Computed values

Crystal & Space group & Method & Result & observed \\
\hline
Co$_2$AlGe & #123 & DFT-HSE06 & volume 11.6 Å3/atom & - \\
CsNaTe & #129 & DFT-PBEsol & volume 39.0 Å3/atom & - \\
EuAgSeF & P4/nmm & DFT-HSE06 & volume 20.2 Å3/atom & volume = 19.89 Å³/atom (293 K, diffraction) \\
TaVSi$_2$P$_2$ & #99 & DFT-PBEsol & elastic tensor component C$_{33}$ 438.4 GPa; elastic tensor component C$_{44}$ 66.58 GPa; Poisson's ratio (Voigt–Reuss–Hill average) 0.253; polycrystalline longitudinal sound velocity 6.858 km/s; polycrystalline transverse sound velocity 3.943 km/s; θ$_D$^el 542.3 K & - \\